First-principles data

DFT (LDA) gives Hf2ZrC3 (P-3m1) (constrained to the Hf2TiC3 lattice) an electronic DOS in a window of about ±0.2 eV centered on the Fermi energy of 0.136 states/eV per atom.
DFT-PBEsol predicts that xenotime YPO4 (I41/amd) (remark: doubtful) has a m_h* (harmonic average over directions) of 2.750 mₑ.
GW (G0W0 from PBE) predicts that AlBN2 (P3m1) (-2.25% strain along [1-100], no Poisson relaxation) has a calculated minimum direct band gap of 6.767 eV.
DFT (LDA) predicts that Ag (Fm-3m) has an electronic DOS in a window of about ±0.4 eV centered on the Fermi energy of 0.280 states/eV per atom.
DFT-PBE gives Al3PAs2 (I-4m2) (remark: without LO-TO splitting) an ω_max(Γ) of 422 1/cm.
DFT-PBEsol predicts that hexagonal PtSn (pressure: 4 GPa) has an a-axis lattice constant of 4.085 Å, a cell parameter along the c axis of 5.409 Å, a mass density of 13.34 g/cm3, an average nearest-neighbour interatomic distance of 2.712 Å, a shortest Pt–neighbor distance in the first coordination shell of 2.705 Å and a d_max from Pt to its first coordination shell of 2.718 Å. As measured, PtSn (niggliite, P63/mmc) at ambient pressure has a = 4.111, c = 5.446 Å. As measured, PtSn (niggliite, nickeline group, P63/mmc) at ambient pressure has a density of 13.18 g/cm³.
PBE+D3 predicts that antifluorite K2Te (under biaxial strain of +1% in the (001) plane) has an electron band mass of 0.30 mₑ.
GW (G0W0 from PBEsol) predicts that rock-salt SrS (Fm-3m) has a calculated energy gap of 3.76 eV. In the lab, SrS (Fm-3m) shows a band gap of 4.32 eV (an indirect gap, at an unstated temperature).
DFT-PBEsol gives W2Si3 (I4/mmm) a heat of formation of -0.22 eV per atom.
WC gives Li2CN2 (I4/mmm) (+3.6% shear strain between [100] and [001]) a strain energy per atom of 0.298 meV per atom and a stress in shear of 0.219 GPa.
DFT-PBE gives B1 HfC a bulk modulus B of 241 GPa. When HfC (Fm-3m) is measured, the bulk modulus is 242 GPa (room-temperature experiment of Brown et al. 1966).
DFT-PBEsol gives AlBAs2 (P-4m2) (+2% (001) biaxial strain, out-of-plane dimension fixed) a calculated minimum direct band gap of 0.626 eV.
DFT-PBEsol gives TaAg3 (Pm-3m) a softest optical mode frequency at q = 0 (negative if unstable) of 72.93 1/cm.
DFT-PBEsol predicts that Zr2N2S (P-3m1) (pressure: 2 GPa) has a cell volume per atom of 14.1 Å³ per atom. In experiments on Zr2N2S (P-3m1) at ambient pressure, the volume is 14.43 Å³/atom (diffraction).
DFT (LDA) gives zinc-blende SiGe (F-43m) a cell volume per atom of 20.6 Å³ per atom.
LAK predicts that Cr3Si-type V3Pt has an electronic DOS in a window of about ±0.2 eV centered on the Fermi energy of 1.288 states/eV per atom.